Calculated properties

When MoNb (Cmmm) is calculated with r²SCAN, the calculated density is 9.409 g cm⁻³, the average nearest-neighbor distance is 2.768 Å, the a is 3.220 Å, the unit cell dimension b is 4.597 Å, the c is 4.504 Å and the shortest interatomic distance involving Mo is 2.768 Å.

When ordered Cd0.5Zn0.5S (P3m1) is calculated with PET-OMat-S (machine-learned potential), the mean atomic volume is 23.1 Å3/atom.

We ran GGA-PBE on Nb2O5 (P2/m) (-3% uniaxial strain along [010], other dimensions held) and found that its m_h* (harmonic average over directions) is 1.787 m_0, its ΔE vs. the undeformed cell is 18.50 meV per atom and its longitudinal stress in uniaxial tension (+) or compression (−) is -13.52 GPa.

We ran r2SCAN+D3(BJ) on NbHf3S8 (P2/m) (+3% uniaxial strain along [010]) (remark: doubtful) and found that its DOS near E_F (about ±0.4 eV) is 0.256 states/eV per atom.

When InAlAsCl (R3m) is calculated with rev-vdW-DF2, the electron effective mass m* is 0.50 m_0.

We ran GGA-PBE on Al6Cu2Rh (C2/m) (-1% uniaxial strain along [100]) and found that its mean atomic volume is 16.6 Å3/atom.

We ran LDA on SrAgSF (P4/nmm) (-3.6% uniaxial strain along [001], other dimensions held) and found that its calculated direct band gap is 1.203 eV.

We ran r²SCAN on vacancy-ordered double perovskite SnCs2Br6 (Fm-3m) (on the lattice of Cs2SnCl6) (remark: without LO-TO splitting) and found that its highest phonon wavenumber at q = 0 (without LO–TO splitting) is 221 1/cm. Measurements on unstrained SnCs2Br6 (Fm-3m) find a highest zone-centre phonon of 222 cm⁻¹ (298 K, nu3 (t1u) mode).

We ran GGA-PBEsol on ordered In0.5Al0.5N (R-3m) and found that its mean atomic volume is 10.4 Å3/atom.

When AcCl3 (P63/m) is calculated with r2SCAN+D4, the calculated VBM–CBM gap is 5.61 eV.

We ran HSE06@PBE on WMo3S8 (Cm) (+1% uniaxial strain along [010]) and found that its calculated direct band gap is 1.879 eV.

We ran GGA-PBEsol on Al6P5As (P3m1) and found that its bulk modulus K is 84 GPa.

When PtLa2O4 (I4/mmm) is calculated with GGA-PBEsol, the mean atomic volume is 14.6 Å3/atom.

We ran WC on Sr2ScNbO6 (I4/m) (+1.5% uniaxial strain along [100]) and found that its ΔE vs. the undeformed cell is 1.954 meV per atom and its longitudinal stress in uniaxial tension (+) or compression (−) is 3.193 GPa.

When α-SnO (P4/nmm) (+1.5% biaxial strain in the (001) plane) is calculated with GGA-PBE, the calculated direct band gap is 1.895 eV. Experimentally, unstrained SnO (P4/nmm) has a smallest direct gap of 2.27 eV.

We ran rigid-ion Morse (force field) on SnGeO4 (Cmmm) (-1.5% uniaxial strain along [010]) (remark: without LO-TO splitting) and found that its highest phonon wavenumber at q = 0 (without LO–TO splitting) is 938 1/cm.

We ran HSEsol on ordered Na0.5Li0.5Se (P-6m2) and found that its calculated VBM–CBM gap is 1.20 eV.

When AlInZn2O5 (P63/mmc) is calculated with LDA, the formation energy is -2.25 eV per atom.

When Nb4CN3 (Cmmm) (+2.25% shear strain between [001] and [010]) is calculated with r2SCAN+rVV10, the calculated VBM–CBM gap is 0.00 eV.

When DyLiPCl (R3m) is calculated with r2SCAN+D3(BJ), the net magnetization is 1.25 μ_B/atom.

We ran PBE0@PBE on ZnO (P63mc) and found that its calculated direct band gap is 3.208 eV. In the lab, ZnO (hexagonal, P63mc) shows a band gap of 3.3 eV.

We ran TPSS on W3ZrSi5 (Cm) (remark: doubtful: it includes the strain energy of another functional's geometry) and found that its formation energy is -0.27 eV per atom.

We ran revTPSS on TiSiO4 (P2) (+3.6% biaxial strain in the (001) plane) and found that its calculated direct band gap is 3.770 eV.

When MnCuSb (I-4m2) is calculated with LDA (VWN), the DOS near E_F (about ±0.4 eV) is 0.437 states/eV per atom and the largest single-site spin moment (m_max) is 3.859 Bohr magnetons. Experimentally, MnCuSb (cubic half-Heusler, F-43m) has an ordered moment of 3.9 μB (for Mn).